1. ZrHf2O3 [#189]: hybrid DFT (HSE06) calculated Eg 0.2 eV
2. Mg2NdSi2 [#123]: DFT (r2SCAN) (remark: 4f levels left out) calculated Eg 0.0 eV
3. Hf2InBiO8 [#3]: DFT (r2SCAN) calculated Eg 1.9 eV
4. quartz (silicon dioxide) [#154]: hybrid DFT (HSE06) calculated Eg 7.8 eV [observed: band gap = 9.3 eV (quartz, single crystal, 298 K, indirect)]
5. Na4TeO5 [#2]: DD-r2SCANH with spin-orbit coupling calculated Eg 6.1 eV
6. α-PbO2-type stannic oxide: QSGW calculated Eg 4.8 eV [observed: SnO2 (Pbcn): band gap = 3.74 eV (film, optical transmission)]
7. Mn4Zn5O9 [#36]: hybrid DFT (HSE06) calculated Eg 1.9 eV
8. Ti2Fe [I4/mcm]: DFT (r2SCAN) calculated Eg 0.0 eV
9. ordered InBr0.5Cl0.5 [#26]: hybrid DFT (HSE06) calculated Eg 1.5 eV
10. zinc-blende GaAs [F-43m]: DFT (r2SCAN) calculated Eg 1.0 eV [observed: band gap = 1.42 eV (cubic, direct)]
11. Sc2TiV5Mo4B8C4 [Cmmm]: DFT (r2SCAN) calculated Eg 0.0 eV
12. AlScYLaO6 [#2]: evGW0 calculated Eg 8.1 eV